Simulation summary

formula; symmetry; functional; ΔEf [eV per atom]; observed
LaPd2Te2; Pnma, No. 62; r²SCAN+rVV10; -1.05; -
TaNiTe2; Pmna, No. 53; r²SCAN+rVV10; -0.41; -
KMnAs; P4/nmm, No. 129; r²SCAN; -0.70; -
AgMg2AlSe4; I-42m, No. 121; r²SCAN; -1.11; -
B2 TiCo; Pm-3m, No. 221; r²SCAN; -0.41; formation enthalpy = -82.6 kJ/mol (298 K, direct synthesis calorimetry)
RaHfO3; Pm-3m, No. 221; r²SCAN; -3.57; -
Sr2MgAg2; C2/c; r²SCAN; -0.25; -
ZrZn; Pm-3m; r²SCAN; -0.32; -
TaPtTe5; Pmma, No. 51; r²SCAN+D4; -0.38; -
SrAgAsO4; Pnma, No. 62; HSE06; -1.71; -
Ca3Rh4Ga4; I-43m; r²SCAN; -0.74; -
Ho2Ir3Ga9; Cmcm, No. 63; r²SCAN; -0.74; -
gamma-gallium monoselenide; R3m, No. 160; vdW-DF3-opt2; -0.56; GaSe (phase not stated): formation enthalpy = -35 kcal/mol, or -0.759 eV/atom (298 K, combustion calorimetry)
SrLa2Cu6; P6/mmm, No. 191; LDA; -0.10; -
W4Ni2C; Fd-3m, No. 227; r²SCAN; -0.07; -
HfFeSi2; Immm; r²SCAN; -0.58; -
Cu2GeTeS2; Cc; r²SCAN; -0.27; -
Cu2HgGeTe3S; Cm, No. 8; r²SCAN; -0.19; -
cubic trisilver phosphate; -; HSEsol; -1.17; formation enthalpy = -988.31 kJ/mol
GdNiIn; P-62m, No. 189; r²SCAN; -0.51; -
ordered In0.5Al0.5Bi; I-42d, No. 122; r²SCAN; -0.04; -
OsSi15B8P8; C2; r²SCAN; -0.15; -
Sr5In3; I4/mcm, No. 140; revTPSS; -0.34; -
Cs5Au6; Cmmm, No. 65; r²SCAN; -0.34; -